DFT results

formula, space group, system, method, remark, highest phonon wavenumber at q = 0 (without LO–TO splitting) [cm-1], measured
V₃N, #182, keeping the Fe₃N lattice, GGA-PBEsol, without LO-TO splitting, 846, -
hexagonal Ga₂S₃, #169, "(112̄0) biaxial strain, ε = +1%", r2SCAN meta-GGA, without LO-TO splitting, 405, "unstrained Ga2S3 (Cc): highest zone-centre phonon = 411 cm⁻¹ (powder, infrared spectroscopy)"
Rb₂ThBr₂I₄, #12, keeping the Cs₂ThBr₂I₄ lattice, r2SCAN meta-GGA, without LO-TO splitting, 185, -
RbAgO2, C2/c, -, r2SCAN+D3(BJ), without LO-TO splitting, 598, -
K2NiF4-type Ca₂SiO₄, #139, +0.8% [110] uniaxial strain, r2SCAN+D4, without LO-TO splitting, 742, -
Ga3Al2Sb5, I-4m2, -, GGA-PBEsol, without LO-TO splitting, 332, -
FeTl₃, #136, -, MACE-MPA-0 (machine-learned potential), without LO-TO splitting, 170, -
ordered YTe₀.₅S₀.₅, #194, -, GGA-PBEsol, without LO-TO splitting, 322, -
ordered In₀.₅Ga₀.₅S, #11, "(010) biaxial strain, ε = +1.6%", r2SCAN meta-GGA, without LO-TO splitting, 424, -
L12 Ni₃Sn, -, "under uniaxial strain of +1.6% in the [001] direction, other dimensions fixed", GGA-PBEsol, without LO-TO splitting, 255, -
SrCdO₂, #166, -, GGA-PBEsol, without LO-TO splitting, 430, -
LuCo2Ge2, I4/mmm, -, BLYP, without LO-TO splitting, 296, -
ordered In₀.₈Al₀.₂Sb₀.₆P₀.₄, #8, -, r2SCAN meta-GGA, without LO-TO splitting, 406, -
RuAl₂, #70, "(100) biaxial strain, ε = +0.5%", rev-vdW-DF2, without LO-TO splitting, 452, -
HfTaRh₆, #123, -, PET-OMat-S (machine-learned potential), without LO-TO splitting, 221, -
SiB₆, #221, -, HSE06 hybrid DFT, without LO-TO splitting, 1344, -
double perovskite Ca₃WO₆, -, "(100) biaxial strain, ε = +1.2%", PET-OMat-S (machine-learned potential), without LO-TO splitting, 760, "unstrained Ca3WO6 (P21/c): highest zone-centre phonon = 810 cm⁻¹ (polycrystal, Raman)"
ordered PtS₀.₅Se₁.₂₅Te₀.₂₅, #156, "(0001) biaxial strain, ε = +1%", r2SCAN+D3(BJ), without LO-TO splitting, 307, -
MgPbPAs, #24, -, GGA-PBEsol, without LO-TO splitting, 336, -
KBaSeCl, P4/mmm, -, r2SCAN meta-GGA, without LO-TO splitting, 157, -
BeCd3Se2Te2, Pmm2, -, r2SCAN meta-GGA, without LO-TO splitting, 436, -
MnPtAg, #107, -, MACE-MPA-0 (machine-learned potential), without LO-TO splitting, 189, -
Ti6WO12, R-3, -, r2SCAN meta-GGA, without LO-TO splitting, 607, -
MgRh2Al, P4/mmm, -, PET-OMAD-S (machine-learned potential), without LO-TO splitting, 352, -